Calculated properties

## LaSe (lanthanum monoselenide), (110)-oriented slab, ≈8-Å-thick layer
optB88-vdW results
electron work function: 2.75 eV

## SrCu2Sb2(1 1 0) surface in P4/nmm, slab thickness = 6.8 Å
r²SCAN+SOC results
electron work function: 4.12 eV

## LiRuGa2(1 1 0) surface in Fm-3m, slab thickness = 8.6 Å
DFT (PBE) results
electron work function: 4.19 eV

## TiReFeCo(1 1 0) surface in P4mm, slab thickness = 8.3 Å
DFT (PBEsol) results
remark: doubtful
electron work function: 4.58 eV

## PdBiSb(0 1 0) surface in P-1, slab thickness = 10.9 Å
DFT-LDA results
electron work function: 4.48 eV

## PbSn(1 0 0) surface in Pmma, slab thickness = 4.7 Å
PBE+SOC results
electron work function: 4.02 eV

## L12 NbCo3(1 1 1) surface, slab thickness = 4.1 Å
DFT (PBEsol) results
electron work function: 4.77 eV

## Ta2NbC3(0 0 1) surface in Immm, slab thickness = 9.5 Å
DFT-LDA results
electron work function: 4.37 eV

## C (carbon) in R-3m, 2D sheet, 4L
r²SCAN+rVV10 results
remark: doubtful
electron work function: 4.31 eV
experiment: C (P63/mmc): work function = 4.8 eV (film, 7 layers, Kelvin probe force microscopy in ultra-high vacuum)

## Ti2HfCN2(0 1 0) surface in Imm2, slab thickness = 4.3 Å
DFT (PBE) results
electron work function: 2.54 eV

## AuCu3-type ScIn3(1 1 1) surface, slab thickness = 12.9 Å
DFT (PBEsol) results
electron work function: 4.12 eV

## GeO2 (germanium dioxide) in I4_1/amd, (0 0 1) surface plane, slab thickness = 6.8 Å
DFT (PBEsol) results
electron work function: 6.66 eV
experiment: GeO2 (rutile, P42/mnm): work function = 5.5 eV

## ZrCrCN(11-20) surface in P3m1, slab thickness = 9.1 Å
DFT (PBEsol) results
electron work function: 3.00 eV

## Pd (palladium) in Fm-3m, (0 0 1) surface plane, slab thickness = 13.7 Å
r2SCAN meta-GGA results
electron work function: 5.11 eV
experiment: Pd (Fm-3m): work function = 4.98 eV

## VPtNi in Imm2, (110) surface, 6.5 Å film
DFT (PBE) results
electron work function: 4.99 eV

## Fe2NiO3, (001)-oriented slab, about 13 Å thick, with copper in place of the outermost iron
DFT (PBE) results
electron work function: 4.64 eV